CoPS (space group Pmn21) / DFT (r2SCAN) / stiffness coefficient c44: 148 GPa / stiffness coefficient c55: 96.2 GPa / stiffness coefficient c66: 149 GPa
Ca1 O6 P2 (space group Cc, #9) / DFT (r2SCAN) / formation energy: -2.7 eV atom⁻¹; vs observed: Ca1 O6 P2 (amorphous): formation enthalpy -587 kcal/mol (298 K)
SrS2 (space group C2/c) / r²SCAN+rVV10 / stiffness coefficient c11: 93.1 GPa / stiffness coefficient c12: 31.6 GPa / stiffness coefficient c13: 27.1 GPa / stiffness coefficient c22: 66.4 GPa / stiffness coefficient c23: 37.4 GPa / stiffness coefficient c33: 70.2 GPa
hexagonal TmMnO3 (space group P63cm, #185) / r²SCAN+U shifted to the HSE06 gap / RI (long-wavelength limit): 2.07 / ε_inf: 4.30 / refractive index at 589 nm: 2.17 / long-wavelength Δn: 0.104 / birefringence Δn at 589 nm: 0.071 / photon energy at which the direct absorption coefficient reaches 1 μm⁻¹: 2.67 eV
Al1 Au2 Ba1 Se4 (space group I222, #23) / r²SCAN+rVV10 / λ at the reflectance dip: 630 nm / R_min at the reflectivity dip: 19 %
Ba8 Ge2 Si1 (space group C2/m, #12) / DFT (r2SCAN) / magnetic moment per atom: 0.0 μ_B/atom
SrHfO3 (space group Pnma) / hybrid DFT (HSE06) / calculated minimum vertical gap between the valence and conduction bands: 5.86 eV / calculated E_g^SOC: 5.75 eV / calculated min. direct gap (incl. SOC): 5.75 eV; vs observed: SrHfO3 (Pnma): band gap 6.1 eV (film, spectroscopic ellipsometry)
Li2 O7 Sr1 Ta2 (space group Cmcm, #63) / r²SCAN+SOC / band gap E_g including spin-orbit coupling (r2SCAN): 2.86 eV; vs observed: optical gap 3.9 eV (roughly, at an unstated temperature, by diffuse reflectance, on a powder)
TbIr3B2 (space group P6/mmm) / DFT (r2SCAN) / volume-normalized absorption cross section of a small nanosphere in water (400–700 nm): 14 μm²/μm³ / volume-normalized absorption cross section of a small nanosphere in water (700–1350 nm): 4.8 μm²/μm³
F6 Ga1 K1 Tl2 (space group Fm-3m, #225) / DFT (r2SCAN) / average Bader charge of K: 0.88 e / average Bader charge of Tl: 0.89 e / average Bader charge of Ga: 2.19 e / average Bader charge of F: -0.81 e
C19H15NO2S (space group P-1) / r²SCAN+rVV10 / energy above hull (E_hull): 204 meV per atom / cohesive energy: 5.21 eV atom⁻¹ / theoretical density: 1.45 g/cc
Al1 Ba1 Zn1 (space group P-6m2, #187) / DFT (r2SCAN) / Fermi-level density of states: 0.70 per eV per atom
Mg4 Se6 Sn1 (space group Cc, #9) / hybrid DFT (HSE06) / calculated bandgap: 2.7 eV
Cs4RbK3Br8 (space group R-3m) / DFT (r2SCAN) / band gap E_g neglecting spin-orbit coupling (r2SCAN): 4.97 eV
Ba1 O2 (space group P21/c, #14) / hybrid DFT (HSE06) / calculated bandgap: 4.4 eV
P1 Pd8 Si2 (space group C2/m, #12) / DFT (r2SCAN) / bare intraband plasma frequency ħω_p: 4.59 eV / minimum Drude plasma frequency over polarization directions: 3.52 eV / lowest plasmon excitation energy: 17.35 eV / solar absorptance of an opaque sample: 43 % / visible light transmission (VLT) through a 10 nm film: 24 % / width of the hyperbolic frequency range: 0.00 eV